When Mn2FePdNi4 in P-4m2 ((2+2) SL) is calculated with MACE-MPA-0 (machine-learned potential), the heat of formation is -0.05 eV per atom. When YTaO4 in I-4m2 is calculated with optB88-vdW (remark: doubtful: it includes the strain energy of another functional's geometry), the heat of formation is -3.50 eV per atom. When YTaO4 (M' monoclinic, P2/c) is measured, the formation enthalpy is -2067 kJ/mol (powder, 298 K, oxide melt solution calorimetry with literature oxide enthalpies). We ran PBE on Ti2AlBi in Pmma and found that its heat of formation is -0.07 eV per atom. When NbCoPtAl in Pmmm is calculated with LDA (remark: doubtful: it includes the strain energy of another functional's geometry), the heat of formation is -0.41 eV per atom. We ran PBEsol on wurtzite InSb in P6_3mc and found that its heat of formation is -0.08 eV per atom. As measured, InSb (zincblende, F-43m) has a formation enthalpy of -29.3 kJ/mol (298 K). When Ru2Ni in P-3m1 is calculated with revPBE (remark: doubtful: it includes the strain energy of another functional's geometry), the heat of formation is 0.17 eV per atom. When In2AsSb in P-4m2 is calculated with PBEsol, the heat of formation is -0.11 eV per atom. We ran PBEsol on MnCo2Ni in P3m1 and found that its heat of formation is 0.02 eV per atom.